compound  symmetry  case  expt.  theory  remark  calculated energy band gap [eV]
NiWO4  P2/c  +1% biaxial strain in the (001) plane  unstrained NiWO4 (wolframite, P2/c): band gap 2.97 eV  PBEsol0  not the ground state  4.26
Ag5Cu3  P4/mmm  uniaxial strain ε = -1.5% along [110]  -  rMS-RPBEl  -  0.00
KGaTe2  I-42d  -  -  DFT-HSE06  -  2.18
ordered Mg0.25Cd0.75Se0.25S0.75  Amm2  -  -  DFT-r2SCAN  -  1.67
cubic Cs2NaAlF6  Fm-3m  (001) plane strained biaxially by +1%  -  DD-r2SCANH  -  12.42
PF3  Ama2  P = 1 GPa  -  SCAN+rVV10  -  6.08
Hf5Ga2C3  R-3m  P = 12 GPa  -  DFT-r2SCAN  -  0.00
Hf2Ti3Ir  R-3m  -  -  DFT-HSE06  -  0.00
Au2Ga2Sn  P-3m1  -  -  DFT-HSE06  -  0.00
Ir2Cu3  C2/m  -  -  DFT-PBEsol  -  0.00
GaSb  -  -  band gap 0.81 eV (zincblende, 4 K)  DFT-HSE06  -  0.72
YInS3  Pnma  -  -  DFT-HSE06  -  2.62
delta-MoN  P63mc  -  band gap 0 eV (hexagonal, ordered, a metal, no gap)  DFT-r2SCAN  -  0.00
Pb5Ge4Si3  P3m1  keeping the Sn5Ge4Si3 lattice  -  sX-LDA  -  0.00
Mg3NiO4  Pm-3m  -  -  DFT-HSE06  -  5.09
RuPdAlGa  Pmmm  -  -  DFT-HSE06  -  0.00
AgNCO  P21/m  -  -  rVV10  -  2.81
LaAgCdAs2  P3m1  -  -  DD-r2SCANH  -  1.13
YGe3  Cmcm  (010) plane strained biaxially by +2.4%  -  HISS  -  0.00
ordered Sr0.75Ca0.25Te  Cmmm  -  -  PBEsol+D3(BJ)  -  1.66
Ca2AlF8  C2/m  +1.5% shear, axes [100] and [010]  -  optB88-vdW  -  0.00
Ti2Cu  P21/m  -  -  r2SCAN+SOC  -  0.00
TiAs  P63/mmc  P = 7.5 GPa  -  DFT-r2SCAN  -  0.00
CaLaFe2C2  Imma  -  -  DFT-HSE06  -  0.00
NaBaBi  F-43m  -  -  SCAN0  -  1.97
BaCaBeSb2  Cmc21  P = 1 GPa  -  DFT-HSE06  -  0.58
Y2InSbTe6  Cm  -  -  HSE06+D3(BJ)  -  0.70
B4As3P  Cm  -  -  DFT-PBEsol  -  0.93
YScIn2N4  P2/m  (001) plane strained biaxially by +2.4%  -  DFT-r2SCAN  -  1.89
YScAl2N4  C2/m  -  -  DFT-HSE06  -  1.93
LiTlTiF6  P312  -  -  RS-DDH  -  6.81
VFeCoGa  F-43m  -0.8% biaxial strain in the (001) plane  -  DFT-r2SCAN  -  0.00